First-principles data

Crystal  Space group  System  Method  Remark  Result  measured
beta-K<sub>2</sub>SO<sub>4</sub>  -  -  vdW-DF3-opt2  -  calculated E<sub>g</sub> 5.5 eV  -
Hg<sub>7</sub>InS<sub>6</sub>Cl<sub>5</sub>  P-1, #2  -  DFT-PBE  -  a 7.680 Å; cell parameter along the b axis 11.095 Å; c-axis length 14.224 Å; angle between the b and c axes 110.74 °; beta 107.26 °; angle between the a and b axes 90.77 °  -
AuGa2  Fm-3m  -  HSEsol  -  V/N 18 Å³ per atom  volume = 18.57 Å³/atom (diffraction)
LiCu<sub>3</sub>TiS<sub>4</sub>  P-43m, #215  -  vdW-DF-cx  -  ΔE<sub>f</sub> -0.9 eV per atom  -
CrCl3  C2/m  -  HSEsol  -  a 5.944 Å; cell parameter along the b axis 10.294 Å; c-axis length 6.514 Å; beta 106.91 °  a = 5.96, b = 10.319, c = 6.116 Å (monoclinic, powder, 293 K, neutron diffraction, on the paper's own axes)
orthorhombic PtSi  -  -  r2SCAN0  -  V/N 15 Å³ per atom  volume = 14.79 Å³/atom (diffraction)
CdCl2-type NiCl<sub>2</sub>  -  on the r2SCAN+rVV10 structure  hybrid DFT (HSE06)  on the structure from r²SCAN+rVV10  optical dielectric constant 3.61  -
rock-salt SrS  Fm-3m, #225  -  HSE06+D3  -  optical dielectric constant 4.28  electronic permittivity = 4.4 (rock-salt)
V  Im-3m, #229  -  rVV10  -  V/N 14 Å³ per atom  volume = 13.83 Å³/atom (diffraction)
chalcopyrite AgInTe<sub>2</sub>  -  -  DFT (r2SCAN)  -  cohesive energy 2.83 eV per atom  cohesive energy = 2.68 eV per atom (heat of atomization)
theta-Fe<sub>4</sub>Al<sub>13</sub>  C2/m, #12  -  vdW-DF2  -  V/N 15 Å³ per atom  -
scheelite-type BaMoO4  I41/a  -  rev-vdW-DF2  -  a 5.605 Å; c-axis length 12.764 Å  a = 5.56, c = 12.76 Å (scheelite)
Pd  Fm-3m  -  BLYP  -  bulk modulus B 133 GPa  bulk modulus = 189 GPa (fcc, 293 K, adiabatic)
HgCl<sub>2</sub>  Pnma, #62  on the r2SCAN+rVV10 structure  G0W0@r2SCAN  -  calculated lowest direct bandgap 5.17 eV  band gap = 4.4 eV
B4C  Cm  -  HSEsol  -  bulk modulus B 256 GPa  B4C (rhombohedral boron carbide, R-3m): bulk modulus = 243 GPa (single crystal, single-crystal synchrotron XRD in diamond anvil cell to 74 GPa)
Cr<sub>2</sub>SiO<sub>4</sub>  Fddd, #70  -  r2SCAN+D3  D3 may have made this false  V/N 11 Å³ per atom  volume = 10.89 Å³/atom (diffraction)
Ni4B3  Pnma  -  MACE-MPA-0 (a learned potential that was trained on PBE), at its own relaxed structure and not DFT's  -  V/N 8 Å³ per atom  volume = 8.36 Å³/atom (diffraction)
Cr<sub>2</sub>(SO<sub>4</sub>)<sub>3</sub>  R-3, #148  -  revTPSS  -  ΔE<sub>f</sub> -1.5 eV per atom  formation enthalpy = -3025 kJ/mol (298 K)
Mn15Si26  I-42d  -  r2SCAN+D3  -  spin magnetic moment μ<sub>S</sub> on the manganese atom 0.40 μB  -
Heusler Pd2TiSn  Fm-3m  -  RPBE  -  V/N 17 Å³ per atom  -
α-CaB<sub>4</sub>O<sub>7</sub>  -  -  optB88-vdW  -  a 7.798 Å; cell parameter along the b axis 9.907 Å; c-axis length 14.446 Å; beta 121.59 °  -
Tl2SnS3  C2/m  -  LAK  -  ΔE<sub>f</sub> -0.6 eV per atom  -
Tl<sub>3</sub>CuNb<sub>2</sub>Se<sub>12</sub>  P2<sub>1</sub>/c, #14  -  HSE06+D3  D3 may have made this false  calculated E<sub>g</sub> 1.7 eV  -
SrHI3O9  P21/c  -  vdW-DF2  -  ΔE<sub>f</sub> -1.0 eV per atom  -
pyrite-type RuO<sub>2</sub>  -  -  AM05  -  C33 502 GPa; C44 173 GPa; C66 173 GPa  C44 = 144 GPa (cubic Pa-3, Brillouin scattering)
BiCdO<sub>2</sub>Cl  P2<sub>1</sub>/m, #11  -  vdW-DF2  -  ΔE<sub>f</sub> -1.4 eV per atom  -
In<sub>4</sub>Se<sub>3</sub>  Pnnm, #58  -  HSEsol  -  V/N 27 Å³ per atom  -
PrScO<sub>3</sub>  Pnma, #62  on the r2SCAN structure  r2SCANh  4f levels left out  calculated lowest direct bandgap 5.81 eV  band gap = 4.74 eV
SnP<sub>2</sub>S<sub>6</sub>  R3, #146  -  DFT (r2SCAN)  -  c-axis length 20.291 Å  a = 5.999, c = 19.424 Å (layered rhombohedral R3, hexagonal setting)
AlB2-type TaB<sub>2</sub>  -  -  optB86b-vdW  -  longitudinal sound velocity 6.83 km s⁻¹; transverse sound velocity v<sub>t</sub> 4.01 km s⁻¹; θ<sub>Debye</sub> 629 K  Debye temperature = 452 K (calorimetric, low-temperature heat capacity)
α-Ti  P6<sub>3</sub>/mmc, #194  -  rVV10  -  bulk modulus B 115 GPa  bulk modulus = 105.1 GPa (α (hcp))
Bi<sub>2</sub>Hg<sub>3</sub>S<sub>2</sub>Cl<sub>8</sub>  C2/m, #12  on the r2SCAN+rVV10 structure  r2SCAN0  -  calculated E<sub>g</sub> 5.0 eV  optical gap = 3.26 eV (at an unstated temperature, by optical measurement)